Computed values

2H-WS2 (P63/mmc), sheet, 1 layer by PW91 (remark: doubtful: it includes the strain energy of another functional's geometry) → E_form -0.84 eV atom⁻¹
Al2CuNi (#123) by DFT (LDA) (remark: doubtful: it includes the strain energy of another functional's geometry) → E_form -0.48 eV atom⁻¹
Al2Ba3Si2 (#71) by vdW-DF-cx (remark: doubtful: it includes the strain energy of another functional's geometry) → E_form -0.50 eV atom⁻¹
TiZrSr2O6 (#225) by DFT (LDA) → E_form -3.59 eV atom⁻¹
In3P2As (#8) by rSCAN (remark: doubtful: it includes the strain energy of another functional's geometry) → E_form -0.36 eV atom⁻¹
Al4P2AsSb (#160) by revPBE+D3(BJ) (remark: doubtful: it includes the strain energy of another functional's geometry) → E_form -0.29 eV atom⁻¹
Al3InSc2N6 (#157) by DFT (LDA) (remark: doubtful: it includes the strain energy of another functional's geometry) → E_form -1.50 eV atom⁻¹
WTa (#65) by RPBE (remark: doubtful: it includes the strain energy of another functional's geometry) → E_form -0.04 eV atom⁻¹
AgCu3Li4S4 (#121) by DFT-r2SCAN → E_form -0.82 eV atom⁻¹
RhWO2S2 (Cmmm) by DFT-PBEsol → E_form -0.89 eV atom⁻¹
Hf2PbCaO6 (#121) by DFT-PBE → E_form -2.97 eV atom⁻¹
GeSiO4 (#47) by MACE-MPA-0 (machine-learned potential) → E_form -2.25 eV atom⁻¹
Al2Sc2YN5 (#12) by DFT-PBEsol → E_form -1.61 eV atom⁻¹
MoWSe2Te2 (#6) by PBE+D3(BJ) → E_form -0.32 eV atom⁻¹
SnAl2PbO6 (#146) by DFT-r2SCAN → E_form -2.33 eV atom⁻¹
caesium cadmium bromide (#194) by r²SCAN+D4 (remark: doubtful: it includes the strain energy of another functional's geometry) → E_form -1.64 eV atom⁻¹; vs experimental value: formation enthalpy -743 kJ/mol (powder, 298.1 K, solution calorimetry)
Pb3ZrHfSnO9 (Pm) by MACE-MPA-0 (machine-learned potential) → E_form -2.29 eV atom⁻¹
HfPtSe2Te2 (Pm), sheet, 1 layer by DFT (LDA) (remark: doubtful: it includes the strain energy of another functional's geometry) → E_form -0.59 eV atom⁻¹
AlIn2GaAs4 (P-42m) by r²SCAN+D3(BJ) (remark: doubtful: it includes the strain energy of another functional's geometry) → E_form -0.43 eV atom⁻¹
In2GaAs3 (P3m1) by DFT (LDA) (remark: doubtful: it includes the strain energy of another functional's geometry) → E_form -0.22 eV atom⁻¹
Zn2Cd4SeSTe4 (#5) by DFT-r2SCAN → E_form -0.62 eV atom⁻¹
CuMgAs (#129) by SevenNet-l3i5 (machine-learned potential) → E_form -0.36 eV atom⁻¹
In2SeS (#11), 2D sheet, 1 layer thick by PET-MAD-S 1.6+D3(BJ) (machine-learned potential) → E_form -0.55 eV atom⁻¹
iron(II) selenide (#129) by DFT-PBE (remark: doubtful: it includes the strain energy of another functional's geometry) → E_form -0.24 eV atom⁻¹; vs experimental value: formation enthalpy -75.3 kJ/mol (298 K)
SnIn2Au2Sb (#38) by MACE-MPA-0 (machine-learned potential) → E_form -0.16 eV atom⁻¹
Ti2Hf2C3N (#166) by PET-OMat-S (machine-learned potential) → E_form -1.14 eV atom⁻¹
LuMg2B6 (#65) by PET-OMAD-S (machine-learned potential) → E_form -0.30 eV atom⁻¹
Sn2CuZr (#129) by PET-OMat-S (machine-learned potential) → E_form -0.33 eV atom⁻¹
HZO (#59) by DFT-PBEsol (remark: doubtful: it includes the strain energy of another functional's geometry) → E_form -3.64 eV atom⁻¹
TaSnSe4 (P2/m), sheet, 1 layer by r²SCAN+rVV10 (remark: doubtful: it includes the strain energy of another functional's geometry) → E_form -0.56 eV atom⁻¹
NbScS4 (#10), 2D sheet, 1 layer thick by DFT-PBE (remark: doubtful: it includes the strain energy of another functional's geometry) → E_form -1.29 eV atom⁻¹
Zr3Ti3N4 (#8) by PW91 → E_form -1.55 eV atom⁻¹